First-principles data

## orthorhombic Ge2Si4W3 (Fmm2), neutral Ge monovacancy (V_{Ge}), 27 atoms per supercell
DFT (PBE) results
density of states within about 0.4 eV of the Fermi level: 0.344 states/eV per atom

## trigonal SSe3SnZr (P3m1), Sb incorporated on the Se sublattice (Sb_{Se}) (site 3 of 3), biaxial ε∥ = +2.4% on (0001), 16.7% Sb
rev-vdW-DF2 results
calculated gap between filled and empty levels: 0.000 eV

## triclinic Ba2Si6Sr (P-1)
DFT (r2SCAN) results
density of states within about 0.4 eV of the Fermi level: 0.249 states/eV per atom

## cubic Br6K2Pt(111) slab (Fm-3m), film thickness 12.2 Å
HSE06@PBE results
ionization potential: 7.04 eV

## tetragonal AsFeLi(100) slab (P4/nmm), film thickness 7.5 Å
r2SCAN+rVV10 results
remark: doubtful
work function: 4.23 eV

## hexagonal N6NbTa4V (P-6)
DFT (r2SCAN) results
density: 11.86 g/cm³
mean distance to the nearest neighbour: 2.068 Å
lattice constant a: 5.173 Å
lattice constant c: 5.749 Å
mean distance from V to its 6 nearest neighbours: 2.127 Å
mean distance from Nb to its 6 nearest neighbours: 2.160 Å

## tetragonal CdCl2 (P-4m2), 2D sheet, thickness of 3 layers
PBE0@PBE results
ionization potential: 9.22 eV

## NbMoN2 (P3m1), (11-20) surface, 4.4 Å film
DFT (r2SCAN) results
work function: 3.73 eV

## orthorhombic IrPtSi2 (Pmc21)
DFT (PBE) results
density of states within about 0.2 eV of the Fermi level: 0.150 states/eV per atom

## SnPtS4 (C2/m), sheet, 1 layer
PBE+D3(BJ) results
ionization potential: 6.09 eV

## orthorhombic MgGeN2 (Pna21)
SevenNet-l3i5+D3(BJ) (machine-learned potential) results
formation energy: -0.73 eV per atom

## rh-In2O3
DFT (PBE) results
lattice constant a: 5.575 Å
lattice constant c: 14.76 Å
density: 6.963 g/cm³
mean distance to the nearest neighbour: 2.156 Å
mean distance from In to its 6 nearest neighbours: 2.222 Å
lab value: a = 5.49, c = 14.52 Å (corundum type), density = 7.31 g/cm³ (rhombohedral)

## GaAl2N3 (Imm2), (010) surface, 9.4 Å film
DFT (PBEsol) results
ionization potential: 5.70 eV

## CoCl2 (P-3m1)
HSEsol results
net magnetic moment: 1.00 μB per atom

## trigonal AlAsGa2P2 (P3m1), neutral antisite P on the As sublattice (P_{As}), pure-element reservoirs, 24-atom supercell
DFT (r2SCAN) results
remark: doubtful: it includes the strain energy of another functional's geometry
formation energy: -0.34 eV

## TiSiN2O (Cc), neutral Ti vacancy, 40-atom cell, from the pure elements
SevenNet-l3i5 (machine-learned potential) results
formation energy: 11.71 eV

## rhombohedral BiSbSeTe2 (R3m), 2D sheet, layer count 1
RPBE+D3 results
hole mass (harmonic mean over directions): 0.537 m_e

## MnP-type NiSi (Pnma), Al incorporated on the Si sublattice (Al_{Si}), 1 out of 16
DFT (r2SCAN) results
mean distance from the doped site to its 8 nearest neighbours: 2.473 Å
change in volume per atom: 0.431 %

## rhombohedral LiNaO6Ta2 (R3)
DFT (PBE) results
highest zone-centre vibration of the computed cell: 908.1 cm⁻¹

## Ge2Sc2Se2Te3 (Cm)
DFT (PBEsol) results
volume: 25.9 Å³ per atom

## monoclinic Hf3S8Ti (P2/m), 2D sheet, layer count 1
r2SCAN+D3(BJ) results
ionization potential: 6.56 eV

## tetragonal BaP2Zn2 (I4/mmm), Ga incorporated on the Zn sublattice (Ga_{Zn}), doped with 25% gallium
WC results
density of states within about 0.4 eV of the Fermi level: 0.232 states/eV per atom

## tetragonal Ba2O6SnZr (P4/mmm)
DFT (PBE) results
lattice constant a: 4.218 Å
lattice constant c: 8.365 Å
density: 6.478 g/cm³
mean distance to the nearest neighbour: 2.267 Å
mean distance from Zr to its 6 nearest neighbours: 2.109 Å

## orthorhombic B2Ru
DFT (r2SCAN) results
lattice constant a: 2.871 Å
lattice constant b: 4.646 Å
lattice constant c: 4.039 Å
lab value: a = 2.866 Å (powder XRD, on the paper's own axes)

## orthorhombic CdP2(010) slab, film thickness 5.5 Å
DFT (PBE) results
ionization potential: 4.47 eV

## monoclinic HfO8TiV2 (Pm)
DFT (PBEsol) results
density of states within about 0.4 eV of the Fermi level: 0.226 states/eV per atom
spin polarisation near the Fermi level: 73.89 %
largest spin moment on one atom: 1.006 μB
energy of mixing from TiVO4 and HfVO4 in the Pmc21 structure: -0.646 meV/atom

## monoclinic AlCu3 (P21/m), neutral Cu monovacancy (V_{Cu}) (next to 1 Al and 11 Cu), 32 atoms per supercell
DFT (r2SCAN) results
density of states within about 0.4 eV of the Fermi level: 0.271 states/eV per atom

## orthorhombic O5Ta2 (Cmmm), neutral O monovacancy (V_{O}) (site 1 of 3), 28 atoms per supercell
DFT (PBE) results
mean outward shift of the defect site's first shell of neighbours: 0.056 Å
largest shift of a host atom: 0.203 Å

## body-centered cubic Mo(110) slab, film thickness 11.1 Å
DFT-LDA results
remark: doubtful: it includes the strain energy of another functional's geometry
surface energy: 3.18 J/m²
lab value: Mo (Im-3m): mean surface energy = 3 J/m²

## Pt4S3SeTe4, 2D sheet
HSE06@PBE results
remark: doubtful
electron affinity: 4.93 eV

## spherocobaltite (CCoO3)
mBJ results
remark: not the ground state
largest spin moment on one atom: 2.821 μB

## trigonal HgN2Si (P3m1)
DFT (PBE) results
remark: doubtful
density of states within about 0.2 eV of the Fermi level: 0.088 states/eV per atom